Calculations on a sheet of BP with r2SCAN yield a valence band maximum below the vacuum level of 5.25 eV.

With HSE06@PBE, we obtain for the (11-20) surface of BeZnSe2 [P3m1] (5.8 Å film) a valence band maximum below the vacuum level of 6.64 eV.

With PBE+D3(BJ), we obtain for 3R-NbSe2 a V/N of 20.9 Å^3/atom. In experiments on it, the volume is 21.62 Å³/atom (diffraction).

With HSE06@PBE, we obtain for Rb2CaH4 [I4/mmm] a calculated direct band gap of 4.467 eV.

With HSEsol, we obtain for a sheet of beta-V2O5 [P21/m] (2 layers) a calculated direct band gap of 3.068 eV. Experiment gives bulk V2O5 (Pmmn) a smallest direct gap of 2.3 eV (powder, diffuse reflectance).

Calculations on the (100) surface of CsTlP2S6 [Imm2] (7.1 Å thick layer) with PBEsol yield a conduction band minimum below the vacuum level of 3.90 eV.

Calculations on SnGeSb4Te5S3 [Cm] with LDA yield a formation energy per atom of -0.17 eV per atom.

Calculations on the (100) surface of Cd2Al5 [I4/mmm] (7.4 Å thick layer) with PBEsol yield a calculated Eg of 0.00 eV.

With PBEsol, we obtain for a neutral Mg-on-Zn antisite (site 3 of 3) in ordered Mg0.4Zn0.6S [Cm] (supercell of 30 atoms) a calculated largest gap near EF of 2.439 eV and a calculated E_LUMO − E_HOMO of 2.439 eV.

Calculations on the (110) surface of zincblende TlBi (14.5 Å thick layer) with r2SCAN+SOC yield a work function φ of 4.04 eV.

With r2SCAN+D3(BJ), we obtain for NbSSe [Pm] a unit-cell parameter a of 5.899 Å, a cell parameter along the b axis of 3.398 Å and a unit-cell parameter c of 6.541 Å.

Calculations on the neutral Fe self-interstitial in LaFeSi [P4/nmm] (supercell of 24 atoms) with LAK yield a density of states within about 0.4 eV of the Fermi energy of 0.739 states/eV per atom.